{"formula": "titanium tantalum silicide (TiTaSi₄)", "sg": "Amm2", "case": "(010) surface, t_film = 3.5 Å", "xc": "DFT-PBE", "E_vac − E_F [eV]": 4.8}
{"formula": "platinum nickel silicide (PtNiSi₂)", "sg": "Pmc2₁", "case": "(010) surface, t_film = 17.6 Å", "xc": "DFT-PBE", "E_vac − E_F [eV]": 4.7}
{"formula": "Hf2Ga", "sg": "I4/mcm", "case": "(101) surface, 6.2 Å film", "xc": "DFT-PBE", "E_vac − E_F [eV]": 3.8}
{"formula": "nickel monoaluminide (NiAl)", "sg": "P2₁3", "case": "(001) surface, t_film = 9.3 Å", "xc": "DFT-PBE", "E_vac − E_F [eV]": 4.4, "measured": "NiAl (CsCl structure (B2), Pm-3m): work function = 4.81 eV ((110) face, photoemission low-energy cutoff)"}
{"formula": "In₂BaSiGe", "sg": "I4mm", "case": "(100) surface, t_film = 4.6 Å", "xc": "DFT-r2SCAN", "E_vac − E_F [eV]": 3.7}
{"formula": "BiSbTe3", "case": "Pb substituting for Bi in a sheet, 1 in 4", "xc": "RPBE", "E_vac − E_F [eV]": 5.0}
{"formula": "ordered RuGe₀.₅Si₀.₅", "sg": "Pmn2₁", "case": "(100) surface, t_film = 8.9 Å", "xc": "DFT-PBE", "E_vac − E_F [eV]": 4.5}
{"formula": "barium strontium rhodium germanide (BaSrRh₄Ge₄)", "sg": "C2/m", "case": "(010) surface, t_film = 8.4 Å", "xc": "DFT-PBE", "E_vac − E_F [eV]": 3.8}